Simulation summary

Hf2Zn3Ga (space group Fmmm), In substituting for Zn (site 2 of 2), 1 in 18 by PBEsol -> mean density of states in a window of roughly ±0.4 eV centred on EF 0.419 states/eV per atom
Mo2RuAl5 (space group P4/mmm), Ag substituting for Ru, 1 in 4 by PBEsol -> ΔE_sub 0.17 eV
CoNi3Si4 (space group Pmc21), (010) surface, 11.3 Å film by PBEsol -> vacuum work function 4.35 eV
ordered In₀.₆Ga₀.₄Te (space group C2/m) by MACE-MPA-0 (machine-learned potential) -> formation energy per atom -0.29 eV per atom
pyrite-type magnesium peroxide, P_Mg defect, 1 in every 8 substituted by PBEsol (remark: doubtful: two programs disagree under PBEsol) -> ΔE_sub 4.37 eV
ZnTe (zinc telluride) by Stillinger-Weber (force field) -> atomic volume 28.4 A^3/atom [experiment: volume 28.08 Å³/atom (diffraction)]
Mn₂FePtNi₂ (space group P4mm) by PBEsol (remark: without LO-TO splitting) -> ω_max(Γ) 274 1/cm
AuAg₂Sn (space group P4/mmm), neutral Au_Ag defect, 32 atoms per supercell, pure elements as reference by r2SCAN -> formation energy E_f 0.00 eV
Nb7Ru (space group I4/mmm), (100) surface, 9.1 Å film by HSE12s (remark: doubtful: it includes the strain energy of another functional's geometry) -> E_surf 2.52 J m-2
SrPdGa₂(11-20) slab (space group R-3m), 10.8 Å thin film by HLE17 -> vacuum work function 4.00 eV
Sc₄RuRh₂Sn (space group R-3m), neutral Sn_Sc defect (14-fold site), supercell of 32 atoms by r2SCAN+SOC -> mean density of states in a window of roughly ±0.4 eV centred on EF 0.455 states/eV per atom
cinnabar-type mercury selenide, Mn_Hg defect, 1 in every 12 substituted by rVV10+U -> total magnetic moment per cell 5 Bohr magnetons, maximum spin magnetic moment on a single atom 4.524 Bohr magnetons
ordered In₀.₄Ga₀.₆N (space group Cm), neutral Ga_In defect (site 2 of 2), 30 atoms per supercell, pure elements as reference by PBEsol (remark: doubtful: it relaxed to a cell whose proportions differ from the given one's by over 8%) -> formation energy E_f -1.52 eV
TiIr₂Cu (space group P4/mmm) by HSE06 -> mean density of states in a window of roughly ±0.4 eV centred on EF 0.616 states/eV per atom
Ba₅Bi₃O (space group Fmmm), neutral V_Ba defect (12-fold site), supercell of 36 atoms by r2SCAN -> mean density of states in a window of roughly ±0.4 eV centred on EF 0.188 states/eV per atom
B2 PdAl (space group Pm-3m), vanadium replacing aluminum, 1 in every 16 substituted by r2SCAN (remark: doubtful) -> ΔE_sub 1.40 eV